DFT results

Within DFT-HSE06, tetragonal CrTa3 (P4/mmm) (+2% biaxial strain in the (100) plane) (remark: without LO-TO splitting) is found to have an ω_max(Γ) of 265 cm^-1.

Within HISS, MgZr2Rh (P4mm) (at 3 GPa) (remark: without LO-TO splitting) is found to have an ω_max(Γ) of 305 cm^-1.

rhombohedral YLiSe2 (R-3m) was studied in DFT-PBEsol (remark: without LO-TO splitting), where its ω_max(Γ) equals 272 cm^-1.

tetragonal PdAg (P4/nmm) (2 + 2 superlattice) was studied in r²SCAN+rVV10, where its V/N equals 15.7 Å3/atom.

Within DFT-r2SCAN, monoclinic BiY2SbS6 (Pm) (remark: doubtful) is found to have a static relative permittivity of 28.4.

Within r²SCAN+rVV10, wurtzite MgSe (-1.5% biaxial strain in the (10-10) plane) is found to have a strain energy per atom of 2.671 meV per atom and an average in-plane stress (σ_xx + σ_yy)/2 (tensile > 0) of -1.067 GPa.

Within TM, tetragonal NbSr2O4 (I4/mmm) (at 10 GPa) is found to have a V/N of 13.7 Å3/atom.

As measured, TiNi3 (P63/mmc) has a volume of 11.67 Å³/atom (diffraction). Within HSE12s, L12 TiNi3 (Pm-3m) is found to have a V/N of 11.2 Å3/atom.

monoclinic BiCd3ClI2 (Pm) was studied in DFT-r2SCAN, where its wavenumber of the lowest-lying optical phonon at the Brillouin zone centre (negative if imaginary) equals 13.60 cm^-1.

Within SCAN, cubic MgBa (Pm-3m) is found to have a calculated band-gap energy of 0.00 eV.

monoclinic Lu4N2S2Se (C2/m) was studied in PET-OMat-S (machine-learned potential), where its compression modulus equals 81 GPa.

CaPb3Ga4O10 (P1) was studied in MACE-MPA-0+D3(BJ) (machine-learned potential), where its Hill-averaged shear modulus G_H equals 42.88 GPa, its VRH Young's modulus equals 114.5 GPa, its highest Γ-point phonon frequency of the simulation cell equals 695.1 cm^-1, its mixing enthalpy with respect to Ima2 Ca2Ga2O5 and Ima2 Pb2Ga2O5 equals 3.170 meV per atom, its Poisson's ratio ν_H in the Hill approximation equals 0.335 and its aggregate compressional wave velocity V_P equals 4.807 km/s.

Within SCAN, cubic LuKFr2I6 (Fm-3m) is found to have a calculated lowest direct bandgap of 3.947 eV.

tetragonal TlTa2 (I4/mmm) was studied in DFT-PBEsol, where its formation energy equals 0.32 eV/atom.

orthorhombic Ag2BaSb4 (Fddd) was studied in DFT-r2SCAN (remark: doubtful: it relaxed to a cell whose proportions differ from the given one's by over 8%; without LO-TO splitting), where its ω_max(Γ) equals 191 cm^-1.

Within DFT-r2SCAN, tetragonal Sn2Mo (I4/mcm) is found to have a lattice parameter along the a axis of 6.787 Å, a cell length c of 5.412 Å, a crystallographic density D_x of 8.882 g cm⁻³ and a mean nearest-neighbor separation of 2.838 Å.

cubic PbS2 (Fd-3m) (on the lattice of SnS2) was studied in DFT-HSE06, where its mean nearest-neighbor separation equals 2.625 Å and its mean bond length between the Pb site and its 6 nearest neighbours equals 2.625 Å.

Within r²SCAN+D3(BJ), tetragonal Nb4Ta3 (I4/mmm) (+1.5% biaxial strain in the (110) plane, other dimensions held) is found to have a density of states within about 0.2 eV of the Fermi energy of 1.446 states/eV per atom, a strain energy per atom of 10.21 meV per atom and an average in-plane stress (σ_xx + σ_yy)/2 (tensile > 0) of 5.816 GPa.

Within DFT (LDA), orthorhombic Al2Ga2PSb3 (Amm2) is found to have a formation energy of -0.21 eV/atom.

Within optB86b-vdW, Sn2PbGeSe2Te2 (Pm) (remark: doubtful) is found to have an electron band mass of 0.18 m_e.

orthorhombic Mg2Sr2SiGe (Pmc2_1) was studied in DFT-r2SCAN, where its formation energy equals -0.55 eV/atom.

Ca2RuGaN (P4/mmm) was studied in PET-OMat-S (machine-learned potential), where its elastic tensor component C44 equals 42.85 GPa, its Poisson's ratio ν_H in the Hill approximation equals 0.266, its aggregate compressional wave velocity V_P equals 5.475 km/s, its transverse sound velocity v_t of the polycrystalline aggregate equals 3.094 km/s and its θ_D from elastic constants equals 383.9 K.

HfSiC2 (P63mc) was studied in MS-PBEl, where its formation energy equals -0.07 eV/atom.

orthorhombic Ni3S (Cmcm) was studied in DFT-r2SCAN (remark: without LO-TO splitting), where its ω_max(Γ) equals 431 cm^-1.

Within revTPSS, cubic GaCu4Hf (F-43m) is found to have a V/N of 13.4 Å3/atom.

Sc3InO (Pmmm) was studied in MS2, where its calculated band-gap energy equals 0.00 eV.

hexagonal NbS (P-6m2) was studied in MS2, where its calculated band-gap energy equals 0.00 eV.

Within DFT-r2SCAN, monoclinic InTlSr2Cl2Br4 (Pm) is found to have a static relative permittivity of 9.7.

NbSe2IBr (P-1) was studied in r²SCAN+D3(BJ), where its V/N equals 28.0 Å3/atom.

tetragonal Ni2PtCoFe2 (P4mm) (-1.6% biaxial strain in the (110) plane) was studied in DFT-r2SCAN, where its wavenumber of the lowest-lying optical phonon at the Brillouin zone centre (negative if imaginary) equals -289.9 cm^-1.

orthorhombic Al4Cu2NiIr (Pmmm) was studied in DFT (LDA), where its density of states within about 0.2 eV of the Fermi energy equals 0.331 states/eV per atom.

Within DFT-r2SCAN, TiAuIn (F-43m) is found to have a crystallographic density D_x of 9.601 g cm⁻³, a mean nearest-neighbor separation of 2.724 Å, a lattice parameter along the a axis of 6.290 Å and a mean bond length between the Ti site and its 4 nearest neighbours of 2.724 Å.